{"compound": "calcium magnesium disilicate diopside", "measured": "refractive index = 1.65 (diopside, at 589 nm, single value listed), size of the birefringence = 0.029 (diopside, single crystal, natural gem material)", "method": "r²SCAN", "remark": "of the electrons alone, at long wavelengths", "refractive index": 1.68, "birefringence": 0.0371}
{"compound": "Sr2Co2O5", "space_group": "Ima2", "measured": "ordered moment = 3.12 μB (for Co, give or take 0.13, the larger of two, on the octahedral site, at 10 K, by neutron diffraction, on a powder)", "method": "LAK", "spin moment of Co [μB]": 2.81, "spin moment of O [μB]": 0.32}
{"compound": "tetragonal La₁₀OSe₁₄", "space_group": "I4₁/acd, No. 142", "measured": "a = 15.888, c = 21.014 Å (153 K, diffraction)", "method": "PBE0", "lattice constant a [Å]": 15.950, "lattice constant c [Å]": 21.088}
{"compound": "L21 Ru₂VSi", "method": "r2SCAN+D3", "lattice constant a [Å]": 5.870}
{"compound": "ilmenite nickel titanium trioxide", "measured": "volume = 10.11 Å³/atom (diffraction)", "method": "PBE+U", "volume [Å³/atom]": 10.5}
{"compound": "zinc telluride", "measured": "bulk modulus = 51 GPa", "method": "MS2", "bulk modulus [GPa]": 50}
{"compound": "δ-dierbium trisulfide", "measured": "volume = 22.95 Å³/atom (diffraction)", "method": "SCAN", "volume [Å³/atom]": 22.8}
{"compound": "orthorhombic aluminum chloride oxide", "space_group": "Pmmn, No. 59", "measured": "formation enthalpy = -794.8 kJ/mol (powder, 298 K, solution calorimetry)", "method": "revPBE+D3", "energy of formation [eV/atom]": -2.38}